VN [P63/mmc]
functional: r2SCAN meta-GGA
rigidity modulus: 231 GPa
elastic modulus (E): 567 GPa
experiment: VN (NaCl type, Fm-3m): shear modulus 142 GPa; VN (cubic, Fm-3m): Young's modulus 380 GPa (298 K)

perovskite LaScO3
functional: DD-RSH-CAM
calculated electronic band gap from the dielectric-dependent range-separated hybrid DD-RSH-CAM: 7.22 eV
experiment: band gap 6.0 eV (onset of optical conductivity)

(1 1 0)-oriented tetragonal AgGaS2 surface
functional: r2SCAN meta-GGA
non-dissociative H2 adsorption energy with the r2SCAN functional: -0.05 eV

AgCd2GaO4 [I-42m]
functional: r2SCAN meta-GGA
formation energy per atom: -1.3 eV/atom

L12 TiAl3
functional: r2SCAN meta-GGA
total magnetic moment per atom: 0.0 μ_B/atom

Ra2P2S6 [P21/c]
functional: r2SCAN+rVV10
crystallographic density Dx: 4.46 g/cm^3
formation energy ΔEcp relative to the most competing phases: -64 meV atom⁻¹
cohesive energy per atom: 4.26 eV/atom

K2Pt3Bi3 [P63/mcm]
functional: GGA-PBEsol
calculated energy gap: 0.0 eV

LiIn2AsSe2 [I-4m2]
functional: r2SCAN+rVV10
total magnetic moment per atom: 0.0 μ_B/atom